Compound  Symmetry  lab value  Theory  Result
triclinic Sb₂Si₃S₆  P1̄, triclinic  -  DD-RSH-CAM with spin-orbit coupling  theoretical E_g^dir − E_g (DD-RSH-CAM) 0.16 eV
cubic GeTe  -  GeTe (R3m): shear modulus = 20 GPa (resonant ultrasound spectroscopy at room temperature); GeTe (rhombohedral, R3m): Young's modulus = 58.5 GPa (ceramic, 300 K, derived from ultrasonic sound velocities)  r2SCAN+rVV10  shear elastic modulus 48 GPa; Young's modulus (Y) 111 GPa